formula & space group & system & method & remark & result & expt. \\
\hline
Mg3Cd3S4Te2 & P3m1 & I substituting for Te (next to 1 Cd and 3 Mg), 1 in 8 & r²SCAN & - & a-axis lattice constant 4.261 Å; unit-cell edge length c 21.02 Å; doped-site bond distance d$_{avg}$, averaged over the 4 nearest neighbours 2.977 Å; relative change in mean atomic volume 1.086 % & - \\
auricupride (AuCu$_{3}$) & - & Sc$_\text{Au}$ defect, site fraction 1/8 & PET-OMAD-S (machine-learned potential) & - & substitution energy E$_{sub}$ -0.40 eV & - \\
Ru$_{5}$Ir & P$\bar{6}$2m & - & r²SCAN & - & a-axis lattice constant 4.695 Å; unit-cell edge length c 4.276 Å; calculated density 14.19 g/cm³; mean NN distance 2.648 Å; shortest interatomic distance 2.647 Å & - \\
Pt$_{2}$Bi$_{3}$Te & P$\bar{3}$ & P$_\text{Te}$ defect, site fraction 1/6 & PET-MAD-S 1.6 (machine-learned potential) & - & substitution energy E$_{sub}$ 0.47 eV & - \\
Ca2Mg3Y & P4/mmm & (110) surface, 10.8 Å film & PET-OMat-S (machine-learned potential) & - & surface formation energy 0.61 J m⁻² & - \\
(100) LaNiGeN surface & P4/nmm & slab thickness = 7.6 Å & PBEsol & - & surface formation energy 1.40 J m⁻² & - \\
CaNiN & P42/mmc & Cu substituting for Ni, 1 in 8 & PBEsol & doubtful & total magnetization of the cell 0.740 μ_B & - \\
B11 TiCu & - & Li$_\text{Cu}$ defect, 5% Li substitution & r²SCAN & - & a-axis lattice constant 3.098 Å; unit-cell edge length c 5.896 Å; doped-site bond distance d$_{avg}$, averaged over the 9 nearest neighbours 2.614 Å; relative change in mean atomic volume 0.297 % & - \\
CoCu3Al4 & P4/mmm & Hg substituting for Al (next to 6 Al and 8 Cu), 1 in 16 & r²SCAN & - & substitution energy E$_{sub}$ 0.88 eV & - \\
CsNiF$_{3}$ & R3m & Sb$_\text{Ni}$ defect (site 1 of 2), site fraction 1/6 & r²SCAN+rVV10 & doubtful: the moment doesn't fit the electron count, so bands are partly filled on this k-mesh & total magnetization of the cell 1.998 μ_B; max. atomic spin moment m$_{s}$ 1.734 μ_B & - \\
Au5CuBi4 & - & (110) film, about 12 Å thick, with P for the outermost Bi & r²SCAN & - & work function φ 4.67 eV & - \\
Ba$_{2}$SrSnO & P4/mmm & - & LDA & - & isotropic shear modulus μ (Hill approximation) 32.27 GPa; VRH Young's modulus 79.35 GPa; Hill-averaged Poisson ratio 0.230; polycrystalline P-wave velocity 4.010 km s⁻¹; S-wave velocity of the polycrystalline material 2.375 km s⁻¹; Debye temperature from elastic constants 255.3 K & - \\
Nb$_{4}$Fe$_{2}$NiPtSn$_{4}$ & I$\bar{4}$ & - & MACE-MPA-0 (machine-learned potential) & - & average volume per atom 18.3 A^3/atom & - \\
TiMo$_{2}$Mn & F$\bar{4}$3m & - & mBEEF & - & density of states within about 0.4 eV of the Fermi energy 0.748 states/eV per atom & - \\
TaMoFe$_{4}$ & F$\bar{4}$3m & V$_\text{Mo}^{0}$ defect, simulation box of 24 atoms & TASK & - & density of states within about 0.4 eV of the Fermi energy 0.674 states/eV per atom; spin polarization near the Fermi level 18.44 %; total magnetization of the cell 36.7 μ_B; max. atomic spin moment m$_{s}$ 2.576 μ_B & - \\
TaAl & I4$_{1}$/amd & - & PBEsol & - & average volume per atom 16.5 A^3/atom & - \\
(100) Ge$_{5}$Si$_{3}$C$_{2}$ surface & Imm2 & slab thickness = 7.2 Å & r²SCAN & - & calculated energy gap 0.00 eV & - \\
Ti3Zn3N & Fd-3m & Mg substituting for Zn (6-fold site), 1 in 12 & r²SCAN & - & a-axis lattice constant 11.46 Å; doped-site bond distance d$_{avg}$, averaged over the 6 nearest neighbours 2.539 Å; relative change in mean atomic volume 1.590 % & - \\
YMnGe & P4/nmm & - & HSE06 & - & calculated energy gap 0.00 eV & - \\
TiVMo2N4 & P3m1 & - & LDA & - & density of states within about 0.4 eV of the Fermi energy 0.524 states/eV per atom & - \\
Er$_{2}$Si$_{2}$O$_{7}$ & C2/m & - & PBEsol & - & average volume per atom 12.8 A^3/atom & Er2Si2O7 (P21/c): volume = 12.69 Å³/atom (diffraction) \\
NbTe2 & P-6m2 & sheet, 3 layers & HSE06+D3(BJ) & - & work function φ 5.28 eV & - \\
ZnW$_{2}$Cu$_{12}$ & C2/m & - & PET-OMat-S (machine-learned potential) & - & average volume per atom 12.8 A^3/atom & - \\
Fe$_{3}$Al & Fm$\bar{3}$m & Pd$_\text{Al}$ defect, site fraction 1/8 & PET-OMat-S (machine-learned potential) & - & substitution energy E$_{sub}$ 1.31 eV & - \\